First-principles data

Calculations on DyIr3B2 (P6/mmm) with r2SCAN meta-GGA (remark: 4f moments left out) yield a total magnetic moment per atom of 0.0 μB per atom.
With learned potential, on a structure that it relaxed and DFT didn't, we obtain for a S1 Te1 Ti1(0001) slab (No. 156) an adsorption energy of atomic hydrogen with the structure optimized and evaluated by a machine-learning potential of 0.52 eV, an adsorption energy of atomic sulfur with the structure optimized and evaluated by a machine-learning potential of 1.25 eV and an adsorption energy of H relative to that of S from a machine-learned potential (structures relaxed with the same potential) of -0.73 eV.
Calculations on Cr1 Mo1 O6 (No. 5) with r2SCAN+rVV10 yield a total magnetic moment per atom of 0.0 μB per atom.
Calculations on Gd1 O1 Se1 (No. 139) with r2SCAN meta-GGA yield an E_form of -2.7 eV/atom.
Calculations on thorium monotelluride (No. 225) with r2SCAN meta-GGA yield a mass density of 9.46 g/cm^3, a cohesive energy of the solid of 5.27 eV/atom and a total DOS at the Fermi energy of 0.81 per eV per atom. When ThTe (CsCl type, Pm-3m) is measured, the density is 10.63 g/cm³ (X-ray density).
Calculations on an I2 In2 O5 Ra3(001) slab (No. 139) with HSE06, with the vacuum from r2SCAN+rVV10 yield an ionization energy (HSE06) of 7.10 eV and a HSE06 electron affinity of the most stable surface of 5.00 eV.
Calculations on C2 Gd2 I1 Th1 (No. 164) with r2SCAN meta-GGA yield an average volume per atom of 22 Å³ per atom.
Calculations on In1 Ir1 Sn1 (No. 129) with GGA-PBEsol yield an average volume per atom of 21 Å³ per atom.
With VASP (PBEsol), we obtain for a crystal of SnSe grown at anion share 1 and a temperature of 500 °C, with lithium doping of 10^19 per cm³ a base-10 logarithm of the hole concentration per cm³ of 20.11, an acceptor energy level of 0.00087 eV, a log₁₀ solid solubility (cm⁻³) of 20.44 and a supersaturation (μ − μ_sat) of -0.311 eV.
With r2SCAN meta-GGA, we obtain for Bi2 Cs1 F7 (No. 59) a high-frequency dielectric constant ε∞ (r2SCAN) of 2.68.
Calculations on fourfold vacancy beside two Ti in ZrO2 at Δμ(O) = −4.15 eV with VASP (PBEsol, Makov-Payne) yield a thermal trap depth of the first electron of 1.13 eV and a relaxation energy E_rel of the first electron of 0.841 eV.
With r2SCAN meta-GGA, we obtain for cubic Laves phase ZrNi2 an average volume per atom of 14 Å³ per atom. Experimentally, it has a volume of 13.84 Å³/atom (diffraction).
With our DFT code (r2SCAN, Freysoldt), we obtain for 10^19.1 cm⁻³ Si in AlGaN with 81% Al, grown at 1050 °C and Δμ(N) = −0.3 eV (remark: the most electrons that any dose of the donor gives) a log10 of the doping limit per cubic centimeter of 16.80.
Calculations on a Cu4 Er3 Ge4(121) slab (No. 71) with r2SCAN meta-GGA yield an adsorption energy of intact H2 (r²SCAN) of -0.23 eV.
Calculations on the type-A CoSi2/Si interface with 2/3 ML of B in plane 2 and a doping concentration of 3 × 10²⁰ cm⁻³ with VASP (PBE) yield an EF depth into the slab bands of 0.00 eV, a log₁₀ of the contact resistivity for n-type doping of -8.78 Ω cm² and a log10 of the p-type specific contact resistance of -9.12 Ω cm².
Calculations on Br2 C1 Sc2 (No. 166) with optB86b-vdW yield a calculated monolayer Eg,dir − Eg of 0.44 eV, an ionisation energy of a free-standing layer of 5.70 eV, a vacuum level difference across the freestanding monolayer of 0.00 eV, a calculated bulk-to-monolayer band-gap widening of 0.04 eV and a net magnetic moment per unit area of a freestanding monolayer of 0 μB per nm².